Calculated properties

| compound | space group | system | functional | calculated bandgap energy [eV] | experimental value |
|---|---|---|---|---|---|
| Hf2PbSiO8 | Cmm2 | on the lattice of Hf2SnSiO8 | HSE06 | 3.32 | - |
| Al₂InW | I4/mmm, tetragonal | - | WC | 0.00 | - |
| Cd₂Zn₂SeTe₃ | Amm2, orthorhombic | - | LDA | 0.50 | - |
| Sr₂Sb₂O₂S₃ | C2/m, monoclinic | +2.4% biaxial strain in the (001) plane | evGW0@r2SCAN | 1.91 | unstrained Sr2Sb2O2S3 (P21/c): band gap 2.44 eV (powder, diffuse reflectance) |